Compound & Space group & measured & Method & Result \\
\hline
Sn$_{4}$Cu$_{4}$Ti$_{3}$ & P$\bar{4}$2m, tetragonal & - & r2SCAN & E$_{f}$ -0.17 eV per atom \\
beta-GaInO$_{3}$ & - & GaInO3 (P63/mmc): volume 11.42 Å³/atom (diffraction) & PBEsol & atomic volume 12.4 A^3/atom \\